In2GaN3 [P-3m1]; GFN1-xTB (tight binding); average volume per atom 13.1 Å3/atom
YRu2Si2 [I4/mmm]; PBEsol; average volume per atom 16.3 Å3/atom
GaAlP2 [P-4m2]; GFN1-xTB (tight binding); average volume per atom 21.9 Å3/atom
TaW3 [Cmmm]; PBEsol; average volume per atom 16.1 Å3/atom
cubic Laves phase Au2Na; PBE; average volume per atom 20.9 Å3/atom; vs measured: volume = 20.16 Å³/atom (diffraction)
Ta2NbCN2 [P3m1]; PBEsol; average volume per atom 10.8 Å3/atom
AlBNAs [R3m], -3% [0001] uniaxial strain; PET-OMAD-S+D3(BJ) (machine-learned potential); average volume per atom 11.8 Å3/atom
Rh2CuAl [Pmm2]; MACE-MPA-0 (machine-learned potential); average volume per atom 13.6 Å3/atom